Simulation summary

tetragonal NbAs (I41md, #109) / DFT-PBEsol / density 8.119 g/cm³ / mean distance to the nearest neighbour 2.604 Å / lattice constant a 3.440 Å / lattice constant c 11.60 Å / mean distance from the As site to its 6 nearest neighbours 2.608 Å; vs measured: density 7.93 g/cm³ (tetragonal), a = 3.452, c = 11.673 Å (tetragonal NbAs-type, 300 K, powder XRD)
zinc-blende CdSe (F-43m), -1% biaxial strain in the (001) plane / DFT-PBEsol / density 5.684 g/cm³ / mean distance to the nearest neighbour 2.629 Å / shortest distance from Se to its first shell of neighbours 2.629 Å / longest distance from Se to its first shell of neighbours 2.629 Å / strain normal to the (001) plane 1.433 %; vs measured: unstrained CdSe (zinc blende, F-43m): density 5.66 g/cm³
cubic CoSe2 (Pa-3, #205) / DFT-PBEsol / density 7.648 g/cm³ / mean distance to the nearest neighbour 2.370 Å / lattice constant a 5.732 Å / mean distance from the Co site to its 6 nearest neighbours 2.370 Å; vs measured: density 7.1618 g/cm³ (300 K), a = 5.866 Å (pyrite)
A15 Mo3Si / DFT-PBEsol / density 9.131 g/cm³ / mean distance to the nearest neighbour 2.503 Å / lattice constant a 4.862 Å / mean distance from the Si site to its 12 nearest neighbours 2.718 Å; vs measured: density 8.9 g/cm³ (A15), a = 4.886 Å (diffraction)
VP2 (P6/mmm) / DFT-PBEsol / density 4.969 g/cm³ / mean distance to the nearest neighbour 2.440 Å / lattice constant a 4.222 Å / lattice constant c 2.444 Å / mean distance from the P site to its 3 nearest neighbours 2.438 Å; vs measured: VP2 (C2/m): density 4.557 g/cm³ (X-ray)
tetragonal K2PdBr4 (P4/mmm, #123) / DFT-r2SCAN / density 3.516 g/cm³ / mean distance to the nearest neighbour 2.729 Å / lattice constant a 7.446 Å / lattice constant c 4.295 Å / mean distance from the Br site to its first shell of neighbours 2.460 Å; vs measured: density 3.559 g/cm³, a = 7.403, c = 4.293 Å
cubic ZrOs (Pm-3m, #221) / DFT-PBEsol / density 13.64 g/cm³ / mean distance to the nearest neighbour 2.813 Å / lattice constant a 3.248 Å / mean distance from the Zr site to its 8 nearest neighbours 2.813 Å; vs measured: a = 3.263 Å (diffraction)
trigonal BeH2 (P3121, #152) / DFT-PBEsol / density 0.842 g/cm³ / mean distance to the nearest neighbour 1.430 Å / lattice constant a 4.093 Å / lattice constant c 4.496 Å / mean distance from the H site to its 2 nearest neighbours 1.432 Å; vs measured: BeH2 (amorphous): density 0.65 g/cm³ (298 K)
rock-salt NaBr, -1% isotropic strain within the (110) plane / DFT-r2SCAN / density 3.319 g/cm³ / mean distance to the nearest neighbour 2.936 Å / shortest distance from Br to its first shell of neighbours 2.936 Å / longest distance from Br to its first shell of neighbours 2.961 Å / strain normal to the (110) plane 0.648 %; vs measured: unstrained NaBr (cubic, Fm-3m): density 3.2 g/cm³ (298 K)
rock-salt CdS (Fm-3m) / DFT-PBEsol / density 6.076 g/cm³ / mean distance to the nearest neighbour 2.703 Å / lattice constant a 5.405 Å / shortest distance from Cd to another atom 2.703 Å; vs measured: a = 5.464 Å (powder); CdS (greenockite, P63mc): density 4.9 g/cm³ (298 K)
B1 CaS, +1% uniaxial strain parallel to [001] / DFT-PBEsol / density 2.664 g/cm³ / mean distance to the nearest neighbour 2.812 Å / shortest distance from Ca to its first shell of neighbours 2.812 Å / longest distance from Ca to its first shell of neighbours 2.844 Å / mean transverse strain -0.141 %; vs measured: unstrained CaS (oldhamite, cubic, Fm-3m): density 2.58 g/cm³
C15 YIr2 / DFT-r2SCAN / density 14.68 g/cm³ / mean distance to the nearest neighbour 2.819 Å / lattice constant a 7.539 Å / mean distance from the Y site to its 16 nearest neighbours 3.160 Å; vs measured: a = 7.524 Å (C15 Cu2Mg type)
YZnSn (P63/mmc) / DFT-PBEsol / density 6.956 g/cm³ / mean distance to the nearest neighbour 2.815 Å / lattice constant a 4.547 Å / lattice constant c 7.278 Å / mean distance from the Zn site to its 7 nearest neighbours 2.950 Å
hexagonal LaPt5 (P6/mmm, #191) / DFT-PBEsol / density 16.87 g/cm³ / mean distance to the nearest neighbour 2.754 Å / lattice constant a 5.379 Å / lattice constant c 4.377 Å / mean distance from the Pt site to its first shell of neighbours 2.685 Å; vs measured: a = 5.39, c = 4.38 Å (quoted from Pearson's handbooks)
tetragonal ordered In0.25Al0.75P (P-4m2, #115) / DFT-PBEsol / density 3.073 g/cm³ / mean distance to the nearest neighbour 2.393 Å / lattice constant a 3.938 Å / lattice constant c 11.14 Å / mean distance from the Al site to its 4 nearest neighbours 2.379 Å
tetragonal ordered InP0.75As0.25 (P-4m2, #115) / DFT-PBEsol / density 4.991 g/cm³ / mean distance to the nearest neighbour 2.561 Å / lattice constant a 4.197 Å / lattice constant c 11.84 Å / mean distance from the In site to its 4 nearest neighbours 2.568 Å
tetragonal TaMo3 (P4/mmm, #123) / DFT-PBEsol / density 12.29 g/cm³ / mean distance to the nearest neighbour 2.730 Å / lattice constant a 3.161 Å / lattice constant c 6.338 Å / mean distance from the Ta site to its 8 nearest neighbours 2.761 Å
orthorhombic LuNiC2 (Amm2, #38) / DFT-PBEsol / density 9.568 g/cm³ / mean distance to the nearest neighbour 1.800 Å / lattice constant a 3.415 Å / lattice constant b 4.455 Å / lattice constant c 5.879 Å / mean distance from the Lu site to its 14 nearest neighbours 2.697 Å; vs measured: a = 3.447, b = 4.473, c = 5.979 Å (orthorhombic CeNiC2-type, Amm2 setting, powder XRD, on the paper's own axes)
rock-salt ZrN (Fm-3m) / DFT-PBEsol / density 7.397 g/cm³ / mean distance to the nearest neighbour 2.277 Å / lattice constant a 4.555 Å / mean distance from the Zr site to its 6 nearest neighbours 2.277 Å; vs measured: density 7.32 g/cm³ (cubic, 293 K), a = 4.578 Å (fcc)
GaInP2 (P3m1) / DFT-PBEsol / density 4.510 g/cm³ / mean distance to the nearest neighbour 2.406 Å / lattice constant a 3.986 Å / lattice constant c 6.594 Å / mean distance from the In site to its 4 nearest neighbours 2.506 Å
Ba4SeS3 (Pm-3m) / DFT-PBEsol / density 4.589 g/cm³ / mean distance to the nearest neighbour 3.200 Å / lattice constant a 6.400 Å / mean distance from S to its 6 nearest neighbours 3.200 Å / mean distance from Se to its 6 nearest neighbours 3.200 Å
tetragonal NbMo (P4/nmm, #129), 4/4 SL / DFT-PBEsol / density 9.608 g/cm³ / mean distance to the nearest neighbour 2.752 Å / lattice constant a 3.182 Å / lattice constant c 12.90 Å / mean distance from Mo to its 8 nearest neighbours 2.738 Å / mean distance from Nb to its 8 nearest neighbours 2.799 Å
cubic PtIn2 (Fm-3m, #225) / DFT-PBEsol / density 10.90 g/cm³ / mean distance to the nearest neighbour 2.759 Å / lattice constant a 6.372 Å / mean distance from the Pt site to its 8 nearest neighbours 2.759 Å; vs measured: density 10.94 g/cm³ (damiaoite, given as specific gravity), a = 6.36 Å (CaF2 type)
In (I4/mmm) / DFT-PBEsol / density 7.442 g/cm³ / mean distance to the nearest neighbour 3.278 Å; vs measured: density 7.31 g/cm³ (distorted ccp)